{"formula": "Cd3SbBr3", "sg": "Pm-3m", "case": "-3.6% biaxial strain in the (111) plane, other dimensions held", "xc": "HSE06", "computed band gap [eV]": 0.00}
{"formula": "Bi3 In1 Te6", "sg": "R3m, rhombohedral", "xc": "r²SCAN-L", "computed band gap [eV]": 0.31}
{"formula": "C₆H₅N₃OS", "sg": "P2₁, monoclinic", "case": "at 4 GPa", "xc": "HSE06+D3(BJ)", "computed band gap [eV]": 3.35}
{"formula": "Ge1 I4 K2", "sg": "I4/mmm, tetragonal", "xc": "HSE06", "computed band gap [eV]": 1.12}
{"formula": "Fe1 Lu1 N1 O1", "sg": "P4/mmm, tetragonal", "case": "moments alternating up-down-up-down", "xc": "HISS", "remark": "doubtful", "computed band gap [eV]": 2.13}
{"formula": "BaCaZn2Bi4", "sg": "Imma", "xc": "HSE06", "computed band gap [eV]": 0.00}
{"formula": "PbMgF4", "sg": "Cmcm", "xc": "HSE06", "computed band gap [eV]": 6.61}
{"formula": "C₁₀H₁₀Br₆IN₂P", "sg": "C2/m, monoclinic", "case": "at 3 GPa", "xc": "HSE06+D3", "computed band gap [eV]": 1.37}
{"formula": "Na4 Ni1 Pt1 Se4", "sg": "Cm, monoclinic", "xc": "PBEsol", "computed band gap [eV]": 0.43}
{"formula": "Au1 Fe8", "sg": "Immm, orthorhombic", "case": "in the ferromagnetic phase", "xc": "LDA", "computed band gap [eV]": 0.00}
{"formula": "As1 Br2 Cl1 Sr3", "sg": "P4/mmm, tetragonal", "case": "+1% (001) biaxial strain", "xc": "WC", "computed band gap [eV]": 1.51}
{"formula": "Cd1 Ge1 O6 Te1", "sg": "P312, trigonal", "xc": "HSE06", "computed band gap [eV]": 3.74}
{"formula": "ordered Sc₃Mg₀.₅Zn₀.₅O", "sg": "Fm3̄m, cubic", "case": "ε_biax = +1.6% in the (110) plane, all other strains zero", "xc": "HSEsol", "computed band gap [eV]": 0.00}
{"formula": "Se1 Sn1", "sg": "I4/m, tetragonal", "case": "at 2 GPa", "xc": "PBEsol", "remark": "doubtful: the gap is so narrow that the bands may be crossed or inverted", "computed band gap [eV]": 0.08, "lab value": "Se1 Sn1 (B29, Pnma) at ambient pressure: band gap 0.88 eV"}
{"formula": "corundum-type Mg₄Ta₂O₉", "case": "+3% (112̄0) biaxial strain", "xc": "PBEsol", "computed band gap [eV]": 4.22}
{"formula": "ZrGe5P8", "sg": "I-4", "xc": "r2SCAN", "computed band gap [eV]": 0.00}
{"formula": "B2 IrAl", "sg": "Pm-3m", "case": "+1.5% biaxial strain in the (111) plane, other dimensions held", "xc": "LDA", "computed band gap [eV]": 0.00}
{"formula": "Al1 B3 Ga2 N6", "sg": "P6̄2m, hexagonal", "xc": "SCAN", "computed band gap [eV]": 2.35}
{"formula": "Hg1 Na1 S1", "sg": "C2/m, monoclinic", "case": "same cell size and shape as NaHgSe", "xc": "HSE06", "remark": "doubtful: it relaxed to a cell whose proportions differ from the given one's by over 8%", "computed band gap [eV]": 2.83}
{"formula": "β-Ta₂N", "xc": "HSE06", "computed band gap [eV]": 0.00, "lab value": "Ta2N (hexagonal, P63/mmc): band gap 0 eV (metallic, no gap)"}
{"formula": "C24H56BiI9N4", "sg": "P-1", "case": "+3% uniaxial strain along [010]", "xc": "r2SCAN", "remark": "doubtful: the cell isn't fully relaxed", "computed band gap [eV]": 2.27, "lab value": "unstrained C24H56BiI9N4 (P-1): optical gap 1.58 eV (absorption onset)"}
{"formula": "Mg2PbSnSe4", "sg": "Pmm2", "xc": "HSE06", "computed band gap [eV]": 1.13}
{"formula": "Cu1 Fe1 Pd2", "sg": "I4/mmm, tetragonal", "case": "90° spin spiral", "xc": "WC", "computed band gap [eV]": 0.00}
{"formula": "Sc3P2Bi", "sg": "P63/mmc", "xc": "TM", "computed band gap [eV]": 0.00}